First-principles data

Within vdW-DF-cx, Cu substituting for Ru in Nb6RuIn (Pm-3) (1 in 4) is found to have an electronic DOS in a window of about ±0.4 eV centered on the Fermi energy of 0.916 states/eV per atom.

a monoclinic Cu6Ni5(001) slab (C2/m, #12) (10.7 Å thick film) was studied in r2SCAN, where its work function φ equals 4.41 eV.

A neutral La vacancy (site 1 of 3) in La5Pt2Sn (Fmmm) (32-atom cell) was studied in r²SCAN+SOC, where its electronic DOS in a window of about ±0.4 eV centered on the Fermi energy equals 0.933 states/eV per atom.

tetragonal AlTa2O6 (P42/mnm, #136) was studied in PBEsol, where its volume per atom equals 10.7 Å³ per atom.

Within PBEsol+D3(BJ), rhombohedral potassium azide (R-3m, #166) is found to have a volume per atom of 19.5 Å³ per atom. In the lab, KN3 (I4/mcm) shows a volume of 16.62 Å³/atom (diffraction).

Within HSE06, a rhombohedral W4C3(11-20) slab (R-3m, #166) (6.0 Å thick film) is found to have a calculated Eg of 0.00 eV.

Al3B5N5P3 (Cm) was studied in PET-MAD-S 1.6+D3(BJ) (machine-learned potential), where its heat of formation equals -0.66 eV atom⁻¹.

A neutral Ba vacancy (next to 1 Ag and 2 Rh) in Ba8Rh3Ag (R-3m) (24-atom cell) was studied in PBEsol, where its electronic DOS in a window of about ±0.4 eV centered on the Fermi energy equals 0.666 states/eV per atom.

a monoclinic GaPd6Ca2(001) slab (C2/m, #12) (11.7 Å thick film) was studied in PBEsol, where its work function φ equals 4.97 eV.

Within HSEsol, a sheet of MnAs2F12 (P-1) (2 layers) is found to have a net magnetization of 0.33 μ_B/atom.

a cubic BiHgBaRb(110) slab (F-43m, #216) (8.9 Å thick film) was studied in MS-PBEl, where its calculated minimum direct energy gap equals 0.455 eV.

An antimony atom occupying a tin lattice site (SbSn) (site 3 of 3) in trigonal Sn6InAu5 (P-3m1, #164) (sublattice concentration 1/18) was studied in PBEsol, where its electronic DOS in a window of about ±0.4 eV centered on the Fermi energy equals 0.418 states/eV per atom.

Within PBEsol, a neutral Ga vacancy (next to 4 N) in Ga3Al3N4As2 (P3m1) (36-atom cell, from the pure elements) is found to have a formation energy of 0.66 eV.

BaGa4Al3 (P4/mmm) was studied in r2SCAN, where its electronic DOS in a window of about ±0.4 eV centered on the Fermi energy equals 0.269 states/eV per atom.

Within r2SCAN, a tin atom occupying a nickel lattice site (SnNi) in orthorhombic Ni2MgO4 (Cmcm, #63) (sublattice concentration 1/12) is found to have a substitutional energy of -1.85 eV.

Within optB88-vdW, Pt substituting for Pd in SrPd4Al8 (C2/m) (1 in 8) is found to have an electronic DOS in a window of about ±0.4 eV centered on the Fermi energy of 0.286 states/eV per atom.